DFT results

| Formula | Space group | Case | Theory | Remark | top zone-centre optical mode [1/cm] | measured |
|---|---|---|---|---|---|---|
| HfFePtSi2 | I-4m2 | - | PET-OMat-S (machine-learned potential) | without LO-TO splitting | 543 | - |
| Au6InAl | P4/mmm | - | r²SCAN | without LO-TO splitting | 186 | - |
| YTlB2O6 | R-3 | - | MACE-MPA-0+D3(BJ) (machine-learned potential) | without LO-TO splitting | 1123 | - |
| MoCr3 | Cmcm | - | MACE-MPA-0 (machine-learned potential) | without LO-TO splitting | 313 | - |
| alpha-KrF2 | - | at a pressure of 1 GPa | r2SCAN+D3(BJ) | without LO-TO splitting | 499 | - |
| Pt2Zn | Fd-3m | - | HSE | without LO-TO splitting | 277 | - |
| Co5CuAg6 | Cmmm | - | EAM (force field) | without LO-TO splitting | 231 | - |
| In2SnGeGa2S6 | Amm2 | - | PET-OMat-S (machine-learned potential) | without LO-TO splitting | 220 | - |
| La2AuCu | Pmc21 | - | PET-MAD-S 1.6 (machine-learned potential) | doubtful: it relaxed to a cell whose proportions differ from the given one's by over 8%; without LO-TO splitting | 127 | - |
| Pb3Zn4S5Se2 | R3m | - | MACE-MPA-0 (machine-learned potential) | without LO-TO splitting | 282 | - |
| CrNi5 | P4/mmm | - | MACE-MPA-0 (machine-learned potential) | without LO-TO splitting | 267 | - |
| InGa6P3Sb4 | R3m | - | PET-OMat-S (machine-learned potential) | without LO-TO splitting | 335 | - |
| ScMnSi | P4/nmm | - | SevenNet-l3i5 (machine-learned potential) | without LO-TO splitting | 359 | - |
| CdSiSbAs | I2_12_12_1 | - | MACE-MPA-0 (machine-learned potential) | without LO-TO splitting | 295 | - |
| Ga6AlAsSb6 | Imm2 | - | PET-OMAD-S (machine-learned potential) | without LO-TO splitting | 319 | - |
| In4B2Sb3As3 | P-4m2 | - | PET-MAD-S 1.6 (machine-learned potential) | without LO-TO splitting | 525 | - |
| Pb3SnSSe3 | Cm | - | MACE-MPA-0 (machine-learned potential) | without LO-TO splitting | 174 | - |
| C10H8BI2N2 | P-1 | - | BEEF-vdW | without LO-TO splitting | 3180 | - |
| MgNbCu4 | F-43m | - | PET-OMAD-S (machine-learned potential) | without LO-TO splitting | 336 | - |
| CoNiAgCu | Pmm2 | - | MACE-MPA-0 (machine-learned potential) | without LO-TO splitting | 244 | - |
| TaNbC2 | P-6m2 | at a pressure of 5 GPa | GGA-PBEsol | without LO-TO splitting | 760 | - |
| Sc2O3 | R-3c | - | GGA-PBEsol | without LO-TO splitting | 638 | Sc2O3 (Ia-3): highest zone-centre phonon 669 cm⁻¹ (powder, Raman) |
| Na2ZrSeO6 | R-3 | - | GGA-PBEsol | without LO-TO splitting | 834 | - |
| Cl | Cmce | at 1.5 GPa | HSE06+D3 | without LO-TO splitting | 554 | Cl (Cmce) at ambient pressure: highest zone-centre phonon 540 cm⁻¹ (15 K, Raman spectroscopy) |